DFT results

PBEsol gives FeZn₃C₄ in Immm, No. 71 an average volume per atom of 9.8 Å³ per atom. PBEsol predicts that InGaAlSb₃ in P3m1, No. 156 has a softest optical mode frequency at q = 0 (negative if unstable) of 33.48 cm⁻¹. PBE predicts that Eu₂STe in P4/mmm, No. 123 (-1% uniaxial strain along [001]) has a cell length a of 4.400 Å, a c lattice constant of 6.169 Å, a ρ of 6.445 g/cc, an average nearest-neighbor distance of 3.085 Å, a shortest bond length from Te to its first coordination sphere of 3.085 Å and a longest Te bond length in the first coordination shell of 3.111 Å. r2SCAN predicts that RbIn₃Se₂ in P6/mmm, No. 191 has a density of states within about 0.2 eV of the Fermi energy of 0.296 states/eV per atom. PBE+U gives CsVMo₂O₈ in P-3m1, No. 164 (at 2 GPa) a magnetic moment of 0.17 Bohr magnetons per atom. PBE predicts that Cr₄OS₃Cl₄ in Pmm2, No. 25 has a max. atomic spin moment ms of 3.320 μ_B. PET-OMat-S (machine-learned potential) gives Pd₄GeSi₃ in R3, No. 146 (remark: without LO-TO splitting) a highest phonon wavenumber at q = 0 (without LO–TO splitting) of 256 cm⁻¹. PBEsol predicts that Ag₂InGaSe₄ in I-4, No. 82 (remark: doubtful: the gap is so narrow that the bands may be crossed or inverted) has a calculated E_gap of 0.03 eV. In the lab, AgGa0.5In0.5Se2 (alloy, I-42d) shows a band gap of 1.4 eV (optical transmission edge). PBEsol gives CuScGaO₄ in R3m, No. 160 a formation energy from the elements of -2.10 eV per atom. PBE gives GaSbSeTe₂ in Imm2, No. 44 a density of states within about 0.2 eV of the Fermi energy of 0.378 states/eV per atom. WC gives PbSrHf₂O₆ in P4/mmm, No. 123 a calculated lowest direct bandgap of 3.211 eV. LDA predicts that Sc₂Ge₂Te₅ in P-3m1, No. 164 (+1.6% biaxial strain in the (10-10) plane) has a strain energy per atom of 3.357 meV atom⁻¹ and an average in-plane stress (σxx + σyy)/2 (tensile > 0) of 1.175 GPa. optB88-vdW gives Bi₄P₂Te₅Se in P3m1, No. 156 (+2% biaxial strain in the (10-10) plane, other dimensions held) a strain energy per atom of 6.998 meV atom⁻¹ and an average in-plane stress (σxx + σyy)/2 (tensile > 0) of 1.659 GPa. PBE+D3(BJ) gives W3SnS6Se2 in Pm an average volume per atom of 19.4 Å³ per atom. SCAN predicts that AgCuAl2Se4 in I-4 (remark: doubtful: it includes the strain energy of another functional's geometry) has a formation energy from the elements of -0.70 eV per atom. PBE predicts that GaYN₂ in P4/mmm, No. 123 (remark: doubtful) has a density of states within about 0.2 eV of the Fermi energy of 0.140 states/eV per atom. r2SCAN gives Y₃Sc₄InN₈ in Pm, No. 6 a calculated E_gap of 0.89 eV. LDA gives CaPbTi₂O₆ in P4/mmm, No. 123 a formation energy from the elements of -3.10 eV per atom. PBE+D3(BJ) gives HfZrS₄ in P-3m1, No. 164 (-1.5% uniaxial strain along [1-100]) a cell length a of 3.577 Å, a c lattice constant of 22.99 Å, a ρ of 5.138 g/cc, an average nearest-neighbor distance of 2.534 Å, a shortest bond length from Zr to its first coordination sphere of 2.541 Å and a longest Zr bond length in the first coordination shell of 2.553 Å. HSE06 gives 2H-WSe₂ in P6₃/mmc, No. 194 (-3% biaxial strain in the (0001) plane, other dimensions held) (remark: doubtful: the step to a band edge, which was taken from another method's bands, may not hold here) a calculated E_gap of 1.30 eV. As measured, unstrained WSe2 (2H, P63/mmc) has a band gap of 1.2 eV (bulk, indirect). PBEsol predicts that Sn2SSe in P4/mmm has an average volume per atom of 25.0 Å³ per atom. PBE gives Cu₃ZnSSe₃ in Pm, No. 6 an average volume per atom of 20.7 Å³ per atom. PBEsol predicts that In₂Ga₂P₂SbAs in P1, No. 1 has a total energy minus that of the Pm configuration in which 62% of pairs are unlike of 10.66 meV atom⁻¹. PET-OMat-S (machine-learned potential) predicts that a sheet of InSe (-1% biaxial strain in its plane) (remark: without LO-TO splitting) has a highest phonon wavenumber at q = 0 (without LO–TO splitting) of 218 cm⁻¹.